MACE-MPA-0 (machine-learned potential) predicts that Ag2CdSn in P3m1, no. 156 ((10-10)-plane biaxial strain: +3%, cell clamped out of plane) has an elastic strain energy of 10.73 meV per atom and a half-trace of the in-plane stress tensor (compression negative) of 2.434 GPa. DFT (PBE) predicts that Ga2Al2NP3 in Fmm2, no. 42 has a D_calc of 3.478 g/cm3 and a nearest-neighbor distance averaged over all atoms of 2.128 Å. DFT (PBE) gives ZrVCo6 in P6_3/mmc, no. 194 a net magnetic moment μ of 0.6 μ_B/atom. r2SCAN meta-GGA gives a sheet of InGaSe2 (+0.75% biaxial strain in its plane) (remark: without LO-TO splitting) a maximum zone-center phonon frequency (no LO-TO splitting) of 266 1/cm. DFT-LDA predicts that WMoS4 in P-3m1, no. 164 ((0001) biaxial strain, ε = -1%) has an atomic volume of 17 Å³/atom. DFT (PBEsol) gives CuAu-type InGaP2 a calculated min. direct gap of 0.915 eV. Measurements on Ga0.5In0.5P (alloy, F-43m) find a band gap of 1.98 eV. DFT-LDA predicts that SC16 GaAs in Pa-3 has an atomic volume of 20 Å³/atom. In experiments on GaAs (F-43m), the volume is 22.59 Å³/atom (diffraction). PET-MAD-S 1.6 (machine-learned potential) predicts that In5GaN3As3 in Cm, no. 8 has a ΔEf of -0.1 eV atom⁻¹. rigid-ion Morse (force field) predicts that CoNi5O6 in P-3m1, no. 164 ((0001) biaxial strain, ε = +1.2%) has an elastic strain energy of 3.057 meV per atom and a half-trace of the in-plane stress tensor (compression negative) of 4.326 GPa. MACE-MPA-0 (machine-learned potential) predicts that copper magnesium tin sulfide in P-3m1, no. 164 has an atomic volume of 24 Å³/atom. DFT (PBEsol) gives Ru5Rh3 in Im-3m a ΔEf of 0.6 eV atom⁻¹. DFT (PBE) predicts that Ti2CN in Pmm2, no. 25 ((100) biaxial strain, ε = +1.2%) has a unit-cell edge length a of 2.678 Å, a lattice parameter b of 3.013 Å, a cell parameter along the c axis of 5.215 Å, a D_calc of 4.804 g/cm3, a nearest-neighbor distance averaged over all atoms of 2.191 Å and a minimum distance from N to its nearest neighbors of 2.187 Å. DFT (PBEsol) predicts that Pb3SnTi2O9 in Cm, no. 8 has a ⟨d⟩ from the Sn site to its 6 NNs of 2.065 Å. DFT (PBE) predicts that a sheet of Sb3GaSe4Te2 (-0.5% biaxial strain in its plane) (remark: doubtful) has an electron affinity (EA) of 4.6 eV. rigid-ion Morse (force field) gives Mg2SnGeO6 in R3, no. 146 (shear strain of +1.5% between the [0001] and [11-20] directions) an elastic strain energy of 0.431 meV per atom and a stress in shear of 0.860 GPa. EAM (force field) predicts that AgMo7 in Im-3m, no. 229 has an atomic volume of 16 Å³/atom.